r2SCAN run on GeO2 (Pccn), +3% biaxial strain in the (001) plane finished: computed band gap = 3.61 eV [experiment: unstrained GeO2 (rutile, P42/mnm): band gap 4.6 eV (single crystal, spectroscopic ellipsometry)]
PBE run on Al2GaN4Y (Cmmm, no. 65), (010) in-plane biaxial strain of +4.5%, no out-of-plane cell relaxation finished: computed band gap = 1.12 eV